Calculated properties

| crystal | space group | observed | method | formation energy [eV per atom] |
|---|---|---|---|---|
| Eu2CuH6 | I4/mmm | - | r²SCAN | -0.50 |
| triclinic Cu₇Lu₂₄NbO₄₈ | No. 1 | - | r2SCAN+U | -3.21 |
| Sc3Si2 | P4/mbm | - | r2SCAN+rVV10 | -0.79 |
| ZnGeAsP | Cc | - | r²SCAN | -0.26 |
| hexagonal Ru₃Si₂Y | No. 191 | - | r²SCAN | -0.69 |
| Bi8CoSi7O28 | P1 | - | r²SCAN | -2.10 |
| B2 zirconium cobalt | No. 221 | formation enthalpy -71.6 kJ/mol (298 K, direct synthesis calorimetry) | r²SCAN | -0.32 |
| hexagonal PrPt₅ | No. 191 | - | r²SCAN | -0.78 |
| tetragonal B₂GeMn₅ | No. 140 | - | r²SCAN | -0.26 |
| cubic CuPd₅Te₈ | No. 216 | - | r²SCAN | -0.29 |
| V4SiC2 | Cmcm | - | GGA-PBEsol | -0.61 |
| tetragonal GeHfLi | No. 139 | - | r²SCAN | -0.57 |